crystal, symmetry, case, method, result, measured
AlN (aluminum nitride), -, -, r2SCAN+D3, formation energy -1.68 eV per atom, "formation enthalpy -318 kJ/mol (298 K, Kubaschewski thermochemical tables)"
rock-salt PbTe, "Fm-3m, cubic", cell and ions relaxed in r2SCAN+rVV10, G0W0@PBE, calculated minimum vertical gap between the valence and conduction bands 1.12 eV, "smallest direct gap 0.32 eV (rocksalt, 300 K)"
berndtite (SnS2), "P-3m1, trigonal", -, "r2SCAN+rVV10, under hydrostatic pressure", bulk modulus 25 GPa, bulk modulus 27.9 GPa
KV4O10 (potassium vanadium oxide), "Cmcm, orthorhombic", -, vdW-DF2, average volume per atom 14.2 Å³ per atom, volume 13.26 Å³/atom (diffraction)